DFT results

Task: estimate the DFT (PBE) result for orthorhombic VSiCSn (Pmm2) (remark: not the ground state).
Answer: atomic volume 16.9 Å3/atom

Q: What does SevenNet-0 (machine-learned potential) give for cubic Li$_2$NiIn (F$\bar{4}$3m)?
A: The atomic volume is 15.2 Å3/atom.

Task: estimate the DFT (r2SCAN) result for cubic Sr$_3$Ga (Fm$\bar{3}$m).
Answer: atomic volume 37.8 Å3/atom

Task: estimate the DFT-LDA result for orthorhombic ordered KCl$_{0.75}$Br$_{0.25}$ (Pmmm) (-1.2% (010) biaxial strain).
Answer: atomic volume 24.8 Å3/atom

As measured, Cu (Fm-3m) has a volume of 11.60 Å³/atom (diffraction).
Q: What does GFN1-xTB (tight binding) give for tetragonal copper (I4/mmm)?
A: The atomic volume is 14.1 Å3/atom.

Q: What does PET-MAD-S 1.6 (machine-learned potential) give for cubic AgCuPdSn (F$\bar{4}$3m)?
A: The atomic volume is 16.3 Å3/atom.

Task: estimate the DFT (PBEsol) result for monoclinic TiTa$_2$Nb$_2$N$_5$ (C2/m).
Answer: atomic volume 10.3 Å3/atom

Q: What does DFT (r2SCAN) give for trigonal Cu$_2$Al$_3$ (P$\bar{3}$m1) (-1.6% (0001) biaxial strain)?
A: The atomic volume is 14.2 Å3/atom.